Simulation summary

## SnHfO4 (space group P-421m), -1.5% uniaxial strain along [110]
r2SCAN results
hole conductivity effective mass (directional harmonic mean): 1.700 mₑ
E_strained − E_unstrained: 3.598 meV per atom
uniaxial stress (tension positive): -5.955 GPa

## hexagonal BN, at 2 GPa
rev-vdW-DF2 results
bulk modulus B: 156 GPa
measured: BN (hexagonal (graphite-like), P63/mmc) at ambient pressure: bulk modulus 36.5 GPa (300 K)

## Fe2CoNi (space group P4/mmm), +0.5% uniaxial strain along [001]
LDA results
average volume per atom: 10.6 A^3/atom

## wurtzite InAs, +3% biaxial strain in the (0001) plane
LAK results
average volume per atom: 31.5 A^3/atom
measured: unstrained InAs (F-43m): volume 27.79 Å³/atom (diffraction)

## Li2Ni3NbO8 (space group P63mc), -4.5% biaxial strain in the (0001) plane
SevenNet-l3i5 (machine-learned potential) results
average volume per atom: 9.8 A^3/atom

## BiSbCl3I3 (space group P3)
MACE-MPA-0+D3(BJ) (machine-learned potential) results
bulk modulus B: 7 GPa

## TaSbO5 (space group Amm2)
PBE results
ΔE_f: -2.03 eV/atom

## ordered MgZr0.5Ti0.5O3 (space group Fm-3m)
AM05 results
remark: doubtful: it includes the strain energy of another functional's geometry
ΔE_f: -2.60 eV/atom

## ScInAlN3 (space group P-3m1), P-3m1 order with 17% unlike pairs
r2SCAN results
computed band gap: 1.12 eV

## wurtzite GaAs, +1.5% biaxial strain in the (0001) plane, other dimensions held
PET-OMAD-S (machine-learned potential) results
E_strained − E_unstrained: 5.085 meV per atom
mean in-plane normal stress in the tension-positive convention: 2.281 GPa

## WMoS4 (space group P-6m2), -2.4% uniaxial strain along [11-20]
PBE+D3(BJ) results
unit-cell edge length c: 12.14 Å
mass density: 6.619 g/cm³
average nearest-neighbour interatomic distance: 2.391 Å
minimum distance from S to its nearest neighbors: 2.387 Å
maximum first-shell bond length around sulfur: 2.414 Å
strain averaged over the two transverse directions: 0.403 %

## Li5AuCl6 (space group C2/m)
r2SCAN results
computed minimum vertical band gap: 3.586 eV

## Bi2RuAlO6 (space group C2/m)
LDA results
net magnetic moment μ: 0.00 μB per atom

## NaSbF4 (space group R-3m)
HSE06@PBE results
computed minimum vertical band gap: 5.004 eV

## ordered HfGe0.5Si0.5Se (space group P-4m2)
PBEsol results
remark: without LO-TO splitting
ω_max(Γ): 312 cm^-1

## tetradymite-type Sb2SeTe2 (space group R-3m), +1.5% shear strain between [11-20] and [0001]
SevenNet-l3i5+D3(BJ) (machine-learned potential) results
E_strained − E_unstrained: 0.478 meV per atom
shear stress σ_s: 0.345 GPa